DFT results

Task: estimate the PET-MAD-S 1.6 (machine-learned potential) result for ordered Ta$_{0.5}$Nb$_{0.5}$P [Imm2].
Answer: minimum optical phonon frequency ω$_{min}$ at the Γ point (imaginary modes negative) 162.7 cm⁻¹

Task: estimate the PBEsol result for PbSnF4 [C2221] (-2% biaxial strain in the (010) plane).
Answer: theoretical band gap 3.05 eV
In experiments on unstrained PbSnF4 (fluorite, Fm-3m), the band gap is 3.5 eV (quenched to room temperature).

Q: What does MACE-MPA-0 (machine-learned potential) give for TiTaGe$_{2}$Si$_{2}$ [F222] (under biaxial strain of -1.6% in the (001) plane)?
A: The cell volume per atom is 14.9 Å³ per atom.

Q: What does CHGNet 0.3.0 (machine-learned potential) give for FeCoPdNi [Pmmm] (under biaxial strain of -1.5% in the (100) plane)?
A: The cell volume per atom is 12.2 Å³ per atom.

Q: What does GFN1-xTB (tight binding) give for hcp Ir [P63/mmc]?
A: The Debye characteristic temperature from elastic data is 244.5 K.
When Ir (fcc, Fm-3m) is measured, the Debye temperature is 425 K (0 K).

Task: estimate the PBEsol result for RuTiCN [P6$_{3}$mc] (at p = 2 GPa).
Answer: cell volume per atom 10.0 Å³ per atom

Task: estimate the PBEsol result for BaPbHf$_{2}$O$_{6}$ [P4/mmm] (under biaxial strain of +0.75% in the (110) plane).
Answer: cell volume per atom 14.2 Å³ per atom

Task: estimate the PBEsol result for Re3Co3Pt2 [Amm2].
Answer: cell volume per atom 13.2 Å³ per atom

Task: estimate the WC result for Mn$_{2}$PtNi$_{5}$ [Pmmm] (uniaxial [100] strain of +2%, laterally clamped).
Answer: magnetization M 1.13 μB/atom

Task: estimate the PBEsol result for a sheet of Hf2MoTiS8.
Answer: workfunction 5.76 eV

Task: estimate the LDA result for ilmenite sodium antimonate (under biaxial strain of -1% in the (0001) plane).
Answer: E$_{strained}$ − E$_{unstrained}$ 2.355 meV/atom and average of the two in-plane principal stresses (tension taken as positive) -2.917 GPa

Task: estimate the PW91 result for AgTlTe [Pnma] (under biaxial strain of +1.6% in the (001) plane).
Answer: theoretical direct gap E$_{g}$,dir 0.670 eV

Q: What does PBEsol give for a nanosheet of ordered GaTe$_{0.25}$Se$_{0.25}$S$_{0.5}$ (biaxial strain ε$_{∥}$ = +1%) (remark: doubtful)?
A: The E$_{vac}$ − E$_{VBM}$ is 5.71 eV.

Q: What does LDA give for TiNb3Co4 [P4/mmm] (-1% biaxial strain in the (001) plane)?
A: The magnetization M is 0.00 μB/atom.

Q: What does PBE+U give for Li$_{2}$MnF$_{4}$ [Cmmm] (under biaxial strain of -1% in the (001) plane)?
A: The largest atomic spin magnetic moment is 4.688 μB.

Q: What does PBEsol give for CoFe [C2/m]?
A: The d$_{min}$(Co–any atom) is 2.389 Å.

Task: estimate the PBEsol result for δ′-Ti2N [I41/amd].
Answer: cell volume per atom 12.3 Å³ per atom
In the lab, it shows a volume of 12.58 Å³/atom (diffraction).

Task: estimate the r2SCAN result for Co$_{2}$PtNi [Pmmm].
Answer: magnetization M 1.25 μB/atom

Task: estimate the PBE+U result for SrYFe$_{2}$O$_{5}$ [I4/mmm].
Answer: theoretical E$_{g}$ sampled on the k-grid (possibly larger than the full-zone gap, set to 0 when less than 0.1 eV) 1.46 eV

Q: What does SevenNet-l3i5 (machine-learned potential) give for MoV$_{3}$O$_{8}$ [C2/m] (under biaxial strain of +1.5% in the (001) plane)?
A: The cell volume per atom is 11.0 Å³ per atom.

Task: estimate the RPBE result for Cs3Rb5O4 [R3m].
Answer: modulus of rigidity (Hill average) 2.49 GPa, VRH-averaged elastic modulus E 6.47 GPa and Voigt-Reuss-Hill Poisson ratio ν$_{VRH}$ 0.299

Q: What does PBE give for ordered PtGe$_{0.5}$Si$_{0.5}$ [Pmn2$_{1}$]?
A: The cell volume per atom is 16.1 Å³ per atom.

Task: estimate the PBE result for an atomically thin sheet of manganese iodide (uniaxial strain ε$_{xx}$ = +2%, x ∥ shortest lattice vector).
Answer: largest atomic spin magnetic moment 4.211 μB

Q: What does PBEsol give for TaVNb$_{2}$S$_{10}$ [Cm]?
A: The E$_{form}$ is -0.58 eV/atom.

Q: What does PBE give for gamma-MoC [P-6m2] (+1.5% shear strain between [1-100] and [11-20])?
A: The minimum optical phonon frequency ω$_{min}$ at the Γ point (imaginary modes negative) is 516.9 cm⁻¹.

Task: estimate the PBE0@PBE result for YLuO$_{3}$ [P3m1].
Answer: theoretical direct gap E$_{g}$,dir 6.613 eV

Task: estimate the PBE+U result for MgCoPtO$_{4}$ [Imma].
Answer: cell volume per atom 11.3 Å³ per atom

Task: estimate the PBEsol result for ordered Mg$_{0.25}$Zn$_{0.75}$O [Amm2].
Answer: d$_{max}$ from Zn to its first coordination shell 2.021 Å

Q: What does GFN1-xTB (tight binding) give for ordered In$_{0.25}$Ga$_{0.75}$N [P6$_{3}$mc] (+2.25% shear deformation between [1$\bar{1}$00] and [0001])?
A: The E$_{strained}$ − E$_{unstrained}$ is 0.769 meV/atom and the shear stress component is 0.795 GPa.

Q: What does SevenNet-0+D3(BJ) (machine-learned potential) give for Sb2S3 [R-3m]?
A: The incompressibility is 45 GPa.
As measured, Sb2S3 (Pnma) has a bulk modulus of 27.2 GPa (300 K, synchrotron powder XRD).

Task: estimate the PET-OMat-S (machine-learned potential) result for In$_{3}$PSb$_{2}$ [P3m1].
Answer: cell volume per atom 33.1 Å³ per atom

Q: What does SevenNet-0 (machine-learned potential) give for copper indium oxide [R3m]?
A: The E$_{form}$ is -0.92 eV/atom.